Calculated properties

At the LDA (VWN) level, L12 PtFe$_3$ [Pm$\bar{3}$m] shows a density of electronic states g(E) within roughly 0.2 eV on either side of the Fermi level of 1.214 states/eV per atom, a ⟨v$_F$⟩ of 3.040 10⁵ m/s, a spin polarization near the Fermi level of -44.73 % and a largest on-site spin moment of 2.655 μB. Measurements on PtFe3 (Pm-3m) find an ordered moment of 2.7 μB (for Fe).

At the WC level, Pt2AgZn [Pmmm] (+2% biaxial strain in the (100) plane, other dimensions held) shows a density of electronic states g(E) within roughly 0.2 eV on either side of the Fermi level of 0.363 states/eV per atom and a ⟨v$_F$⟩ of 7.675 10⁵ m/s.

According to DFT (PBE), Ni$_3$Ag$_3$Al$_2$ [Pmm2] has a density of electronic states g(E) within roughly 0.2 eV on either side of the Fermi level of 0.556 states/eV per atom.

According to DFT (r2SCAN), Au$_4$Li [R$\bar{3}$m] (-1% isotropic strain within the (0001) plane) has a density of electronic states g(E) within roughly 0.2 eV on either side of the Fermi level of 0.261 states/eV per atom.